Task: estimate the HSE06@PBE result for an ultrathin sheet of thallium gallium sulfide (TlGaS$_{2}$).
Answer: computed band gap 2.14 eV

Task: estimate the DFT (PBE) result for KInTe2 [I4/mcm] (+4.5% biaxial strain in the (110) plane, other dimensions held).
Answer: computed band gap 1.06 eV

Q: What does PET-OMat-S (machine-learned potential) give for MgCuO2 [P-6m2] (+2% biaxial strain in the (0001) plane)?
A: The volume is 11.5 Å³/atom.

Q: What does DFT (PBE) give for the barium lanthanum niobium oxide Ba$_{2}$LaNbO$_{6}$ [C2/m, monoclinic] (under biaxial strain of -1.2% in the (001) plane)?
A: The electron effective mass is 0.80 m_e.

Task: estimate the DFT-LDA result for BiMnS3 [C2/m] (+2.25% biaxial strain in the (010) plane, other dimensions held).
Answer: electron effective mass 0.54 m_e

Task: estimate the PET-OMat-S (machine-learned potential) result for ThGa$_{2}$ intermetallic [P6/mmm, hexagonal] ((0001)-plane biaxial strain: +1.5%, cell clamped out of plane).
Answer: lowest optical phonon at the zone centre (negative if imaginary) 37.18 cm⁻¹

Q: What does DFT (r2SCAN) give for W$_{2}$SeO$_{9}$ [P4/mmm, tetragonal] (external pressure of 4.5 GPa)?
A: The computed band gap is 0.00 eV.

Task: estimate the revPBE result for TaVO5 [Pm] (remark: doubtful: it includes the strain energy of another functional's geometry).
Answer: formation energy -2.35 eV/atom

Task: estimate the PET-OMat-S (machine-learned potential) result for GeSi$_{2}$ [Imma, orthorhombic].
Answer: lowest optical phonon at the zone centre (negative if imaginary) 102.0 cm⁻¹

Task: estimate the PBE+U result for the gadolinium copper oxide GdCuO$_{2}$ [Ibam, orthorhombic].
Answer: largest spin moment on one atom 6.860 μB

Q: What does SevenNet-l3i5+D3(BJ) (machine-learned potential) give for ordered ScGa$_{0.5}$Al$_{0.5}$O$_{3}$ [P$\bar{6}$m2, hexagonal]?
A: The formation energy is -3.06 eV/atom.

Q: What does rev-vdW-DF2 give for C15 CaAl$_{2}$?
A: The volume is 21.4 Å³/atom.
In experiments on it, the volume is 21.49 Å³/atom (diffraction).

Q: What does PET-OMAD-S (machine-learned potential) give for an ultrathin sheet of lead(II) selenide (PbSe) (remark: without LO-TO splitting)?
A: The highest zone-center phonon is 186 cm-1.

Task: estimate the DFT (PBE) result for ZrTiSi2 [Pmmn] (on the lattice of ZrTiGe2).
Answer: density of states within about 0.2 eV of the Fermi level 0.441 states/eV per atom

Q: What does HSE06@PBE give for a sheet of InGaSe2 (+0.8% uniaxial strain along a shortest lattice vector)?
A: The computed band gap is 2.43 eV.

Q: What does DFT (PBE) give for Ba$_{2}$OCl$_{2}$ [Ibam, orthorhombic] (remark: doubtful: it includes the strain energy of another functional's geometry)?
A: The formation energy is -2.62 eV/atom.